When BaMn2VO4(AsO4) (R3) is calculated with r2SCAN+U, the net magnetic moment is 0.0 μB per atom.
We ran r2SCAN on PbBi6O12 (P1) and found that its shear modulus is 33 GPa and its Young's modulus is 90 GPa.
We ran r2SCAN on Ag2TeO3 (P21/c) and found that its volume is 15 Å³ per atom. Experiment gives it a volume of 15.13 Å³/atom (diffraction).
We ran r2SCAN on KInSe2 (Pbca) and found that its shear modulus is 7 GPa and its Young's modulus is 19 GPa.
When the (11-20) surface of LaMgPt (P-62m) is calculated with r2SCAN, the surface energy is 0.9 J/m².
We ran r2SCAN on Fr2CsH3 (P-3m1) and found that its bulk modulus is 14 GPa.
We ran r2SCAN+rVV10 on the (10-12) surface of Ca2InS3 (P-3m1) and found that its surface energy is 0.4 J/m².
We ran r2SCAN on the (001) surface of SrMo2O7 (C2/c) and found that its surface energy is 0.2 J/m².
When NbPo3 (Cmcm) (spin-orbit: if heavy) is calculated with Eliashberg theory (on r2SCAN's linear response, with PBEsol's spin-orbit correction), the superconducting temperature by isotropic Eliashberg theory in r2SCAN, with any correction for spin-orbit coupling is 0.7 K, the superconducting temperature by anisotropic Eliashberg theory in r2SCAN, with any correction for spin-orbit coupling is 0.8 K, the electron-phonon coupling λ in r2SCAN, with any correction for spin-orbit coupling is 0.50, the logarithmic mean energy of the phonons that couple in r2SCAN, with any correction for spin-orbit coupling is 10.0 meV, the Sommerfeld coefficient γ in r2SCAN, with any correction for spin-orbit coupling is 8.70 mJ/(mol K²) and the London penetration depth without defects in r2SCAN, with any correction for spin-orbit coupling is 112 nm.
We ran r2SCAN on Li2PdH3 (Immm) and found that its density is 3.74 g/cm³, its energy above competing phases is 16 meV/atom, its cohesive energy is 2.78 eV/atom and its states at Fermi level is 0.12 per eV per atom.
We ran r2SCAN on MoOF4 (I4) and found that its net magnetic moment is 0.0 μB per atom.
When PbLaY3Ge3O13 (P63) is calculated with r2SCAN, the formation energy is -2.8 eV per atom.
We ran r2SCAN on C-type La2O3 and found that its net magnetic moment is 0.0 μB per atom.
We ran r2SCAN on antifluorite Mg2Ge (Fm-3m) and found that its net magnetic moment is 0.0 μB per atom.
We ran r2SCAN on the (010) surface of Co3Si2P4 (P21/c) and found that its work function is 4.8 eV.
When the (10-12) surface of Sc2VC2 (P-3m1) is calculated with r2SCAN, the surface energy is 1.2 J/m².